{"compound": "β-FeB", "space_group": "Pnma", "method": "r²SCAN", "maximum atomic magnetic moment μ_max [μ_B]": 2.19, "magnetization [T]": 0.00, "magnitude of the spin polarization at the Fermi level [%]": 0.00, "magnetic energy difference ΔE = E_other − EFM (lowest-energy other order) [meV per magnetic atom]": -11, "experiment": "ordered moment 1.1 μB (for Fe, 4 K, magnetisation), saturation moment per atom 0.55 μB (beta-FeB type, 4 K, magnetometry)"}
{"compound": "MgNiGe2O6", "space_group": "C2/c", "method": "r²SCAN+U", "maximum atomic magnetic moment μ_max [μ_B]": 1.71, "magnetization [T]": 0.00, "magnetic energy difference ΔE = E_other − EFM (lowest-energy other order) [meV per magnetic atom]": -2}
{"compound": "CaLu₇Bi₈O₃₂", "space_group": "P1", "method": "B3LYP", "remark": "the magnetic order is undecided", "maximum atomic magnetic moment μ_max [μ_B]": 0.49, "magnetization [T]": 0.02}
{"compound": "Ga2VO4", "space_group": "P4122", "method": "HSE06", "maximum atomic magnetic moment μ_max [μ_B]": 2.16, "magnetization [T]": 0.00, "magnetic energy difference ΔE = E_other − EFM (lowest-energy other order) [meV per magnetic atom]": -186}
{"compound": "USbSe₄", "space_group": "P2₁/m", "method": "r²SCAN+rVV10", "remark": "the magnetic order is undecided", "maximum atomic magnetic moment μ_max [μ_B]": 1.61, "magnetization [T]": 0.00, "magnitude of the spin polarization at the Fermi level [%]": 0.00, "magnetic energy difference ΔE = E_other − EFM (lowest-energy other order) [meV per magnetic atom]": -2}
{"compound": "Nb7Ni6", "space_group": "R-3m", "method": "r²SCAN", "remark": "the magnetic order is undecided", "maximum atomic magnetic moment μ_max [μ_B]": 0.19, "magnetization [T]": 0.08, "magnitude of the spin polarization at the Fermi level [%]": 19, "magnetic energy difference ΔE = E_other − EFM (lowest-energy other order) [meV per magnetic atom]": 0.0}
{"compound": "Cs₄K₂CuSi₂O₈", "space_group": "P4₂/mnm", "method": "r²SCAN", "remark": "the magnetic order is undecided", "maximum atomic magnetic moment μ_max [μ_B]": 0.61, "magnetization [T]": 0.03, "magnetic energy difference ΔE = E_other − EFM (lowest-energy other order) [meV per magnetic atom]": 0.0}
{"compound": "Zr₃₅Ti₃₆NiAl₃₆", "space_group": "R-3m", "method": "r²SCAN", "remark": "the magnetic order is undecided", "maximum atomic magnetic moment μ_max [μ_B]": 0.74, "magnetization [T]": 0.01, "magnitude of the spin polarization at the Fermi level [%]": 3}